{"formula": "InGaAl₈As₄P₆", "sg": "Pm, monoclinic", "xc": "PET-MAD-S 1.6 (machine-learned potential)", "ΔHf [eV atom⁻¹]": -0.62}
{"formula": "C₈H₆N₂O₂S₄", "sg": "P-1, triclinic", "case": "at 1 GPa", "xc": "r2SCAN-L", "calculated direct band gap [eV]": 1.266}
{"formula": "UPtP₂", "sg": "P4/nmm, tetragonal", "xc": "GGA-PBEsol", "electronic density of states near the Fermi level (within about 0.2 eV) [states/eV per atom]": 1.188, "spin polarization near the Fermi level [%]": 52.44, "Voigt–Reuss–Hill shear modulus [GPa]": 56.40, "Hill-averaged Young's modulus [GPa]": 152.0, "C11 [GPa]": 237.6, "C12 [GPa]": 194.9}
{"formula": "NiAlCl6", "sg": "C2/m", "case": "+1.5% biaxial strain in the (100) plane", "xc": "HSEsol", "calculated electronic band gap [eV]": 0.96}
{"formula": "Hf3SiC", "sg": "Cmcm", "xc": "GGA-PBEsol", "electronic density of states near the Fermi level (within about 0.2 eV) [states/eV per atom]": 0.527}
{"formula": "MgSiO₃ post-perovskite", "sg": "Cmcm, orthorhombic", "case": "under uniaxial strain of +1.2% in the [100] direction", "xc": "GGA-PBEsol", "volume [Å3/atom]": 8.3, "lab value": "unstrained MgSiO3 (Pbca): volume 10.42 Å³/atom (diffraction)"}
{"formula": "Cd₃HgS₃Se", "sg": "Amm2, orthorhombic", "xc": "HSE12s", "conduction-band effective mass [m_e]": 0.13}
{"formula": "ZrSeS", "sg": "P-4m2, tetragonal", "case": "+1% uniaxial deformation along [100], cell otherwise fixed", "xc": "r²SCAN", "average nearest-neighbor distance [angstrom]": 2.604, "shortest Zr nearest-neighbour distance [angstrom]": 2.550, "d_max from Zr to its first coordination shell [angstrom]": 2.728}
{"formula": "SrBiO₃", "sg": "P2₁/c, monoclinic", "case": "+3% biaxial strain parallel to (010), zero out-of-plane strain", "xc": "GGA-PBEsol", "energy at which optical absorption first reaches 10 per micrometre [eV]": 1.023, "optical reflectivity at a wavelength of 589 nm [%]": 18.99, "real part of the complex refractive index at 589 nm": 2.444, "extinction coefficient κ (λ = 589 nm)": 0.455, "real part of the complex refractive index at 193 nm": 1.450, "extinction coefficient κ (λ = 193 nm)": 1.314}
{"formula": "Ru₂Co₃Ni", "sg": "Pm, monoclinic", "case": "at 3 GPa", "xc": "GGA-PBEsol", "volume [Å3/atom]": 11.3}
{"formula": "HgGeS", "sg": "P3m1, trigonal", "xc": "r2SCAN+rVV10", "ΔHf [eV atom⁻¹]": -0.16}
{"formula": "RuCoNi", "sg": "P3m1", "xc": "SevenNet-0 (machine-learned potential)", "B0 [GPa]": 250}
{"formula": "MnFeIr2Co2In2", "sg": "P-4m2", "case": "P-4m2 order with 67% unlike pairs", "xc": "r²SCAN", "calculated electronic band gap [eV]": 0.00}
{"formula": "Pb₈S₅Se₃", "sg": "Cm, monoclinic", "case": "Cm atomic arrangement with 42% mixed pairs", "xc": "PET-OMat-S (machine-learned potential)", "ΔHf [eV atom⁻¹]": -0.55}
{"formula": "Mn₃Rh", "sg": "P-4m2, tetragonal", "case": "+5.4% [001]/[110] shear strain", "xc": "PBEsol+DMFT", "calculated electronic band gap [eV]": 0.00}
{"formula": "RhNiCu₃Al₅", "sg": "P4mm, tetragonal", "xc": "HSE06", "B0 [GPa]": 144}
{"formula": "Cs2RhF6", "sg": "P-3m1", "xc": "HSE06", "largest local magnetic moment (spin contribution) [μB]": 0.695}
{"formula": "C₆H₂Br₂N₂O", "sg": "P2₁2₁2₁, orthorhombic", "case": "at 2 GPa", "xc": "rev-vdW-DF2", "conduction-band effective mass [m_e]": 3.58}
{"formula": "spinel ZnGa₂O₄", "sg": "Fd-3m, cubic", "case": "(001) plane strained biaxially by +1%", "xc": "r²SCAN", "volume [Å3/atom]": 10.5}
{"formula": "Cd₄Te₃Se", "sg": "P-43m, cubic", "case": "(001) plane strained biaxially by +0.8%", "xc": "GGA-PBEsol", "conduction-band effective mass [m_e]": 0.05}
{"formula": "NaAgI6", "sg": "P-1", "xc": "B1WC", "volume [Å3/atom]": 41.8}
{"formula": "Co₃Cu₇", "sg": "Cm, monoclinic", "xc": "SevenNet-l3i5 (machine-learned potential)", "Voigt–Reuss–Hill shear modulus [GPa]": 60.13, "Hill-averaged Young's modulus [GPa]": 163.7, "Poisson's ratio (Hill)": 0.361, "polycrystalline P-wave velocity [km/s]": 5.562, "transverse wave speed cT in a polycrystalline solid [km/s]": 2.591, "ΘD (elastic) [K]": 384.5}
{"formula": "YIrAl", "sg": "P-62m, hexagonal", "case": "at the lattice parameters of UIrAl", "xc": "HISS", "calculated electronic band gap [eV]": 0.00}
{"formula": "Nb₈V", "sg": "I4/mmm, tetragonal", "case": "under uniaxial strain of -0.8% in the [001] direction", "xc": "r²SCAN", "a-axis lattice constant [angstrom]": 9.841, "lattice parameter c [angstrom]": 3.245, "crystal density [g cm⁻³]": 8.394, "average nearest-neighbor distance [angstrom]": 2.791, "shortest Nb nearest-neighbour distance [angstrom]": 2.773, "d_max from Nb to its first coordination shell [angstrom]": 3.331}
{"formula": "Zn2SeTe", "sg": "P3m1", "xc": "HSE06", "calculated direct band gap [eV]": 1.468, "lab value": "ZnSe0.5Te0.5 (alloy, F-43m): band gap 2.3 eV"}
{"formula": "Os₄FeGa₅", "sg": "P4/mmm, tetragonal", "xc": "r²SCAN", "volume [Å3/atom]": 13.6}
{"formula": "HfSn₂Se₆", "sg": "R-3, rhombohedral", "case": "(0001) plane strained biaxially by +2%", "xc": "HSE06+D3", "calculated electronic band gap [eV]": 0.76}
{"formula": "MgZn₃S₂Se₂", "sg": "Pmm2, orthorhombic", "case": "at the lattice parameters of CdZn₃S₂Se₂", "xc": "HSE06", "B0 [GPa]": 57}
{"formula": "Ag₂MoBr₆", "sg": "R-3, rhombohedral", "case": "under uniaxial strain of +1% in the [11-20] direction", "xc": "rev-vdW-DF2", "volume [Å3/atom]": 27.0}
{"formula": "Ni₅Ag₄", "sg": "I4/m, tetragonal", "xc": "r²SCAN", "net magnetic moment μ [Bohr magnetons per atom]": 0.34}
{"formula": "naphthalene (C₁₀H₈)", "case": "at 0.5 GPa", "xc": "MACE-MPA-0+D3(BJ) (machine-learned potential)", "remark": "doubtful: it relaxed to a cell whose proportions differ from the given one's by over 8%", "volume [Å3/atom]": 9.3, "lab value": "C10H8 (P21/c) at ambient pressure: volume 9.51 Å³/atom (293 K, diffraction)"}
{"formula": "BiHBrI", "sg": "P3m1, trigonal", "xc": "r2SCAN+D3(BJ)", "conduction-band effective mass [m_e]": 0.49}